Computed values

Compound  Symmetry  System  Functional  Remark  Result  experiment
Hf3TiP4  P3m1, #156  -  DFT-r2SCAN  -  lowest optical phonon at the zone centre (negative if imaginary) 87.57 cm⁻¹  -
Sr2Mg2SiGe  Pmc21, #26  -  MACE-MPA-0 (machine-learned potential)  without LO-TO splitting  highest zone-center phonon 247 cm⁻¹  -
Sc4HfTiIn6  I4/mmm, #139  (001) plane strained biaxially by +0.75%  PET-OMat-S (machine-learned potential)  -  lowest optical phonon at the zone centre (negative if imaginary) 62.61 cm⁻¹  -
CdTlPSe  R3m  -  DFT-PBEsol  without LO-TO splitting  highest zone-center phonon 282 cm⁻¹  -
TiTa2Pt  Ama2, #40  -  r²SCAN+SOC  -  volume 17 Å³ per atom  -
2H-GaAs  -  -  DFT (LDA)  -  calculated band gap 0.4 eV  GaAs (cubic, F-43m): band gap = 1.4 eV (298 K)
YBiO2Se  Cmcm, #63  -  DFT-PBEsol  -  hole mass (harmonic mean over directions) 0.574 m_e; shear modulus (Hill average) 34.80 GPa; Young's modulus (Hill average) 91.85 GPa; highest zone-centre vibration of the computed cell 551.5 cm⁻¹; energy of mixing from Bi2O2Se and Y2O2Se in the I4/mmm structure 16.34 meV/atom; Poisson's ratio (Hill average) 0.320  -
SrGa2O4  P21, #4  -  r²SCAN+D3(BJ)  -  volume 14 Å³ per atom  SrGa2O4 (P21/c): volume = 14.42 Å³/atom (diffraction)
S  P3221  -  HSE06+D3  -  calculated band gap 3.5 eV  S (Fddd): band gap = 2.6 eV (300 K)
Na2LiAu3C6  R32, #155  -  DFT-r2SCAN  -  hole mass (harmonic mean over directions) 0.852 m_e; highest zone-centre vibration of the computed cell 2027 cm⁻¹  -
Cs2NaInBr4  P2/m, #10  -  DFT-PBEsol  -  transverse speed of sound in a polycrystal 1.280 km/s; elastic Debye temperature 127.1 K  -
Co3Al2Si  P4/mmm  -  DFT-PBEsol  -  lowest optical phonon at the zone centre (negative if imaginary) 153.8 cm⁻¹  -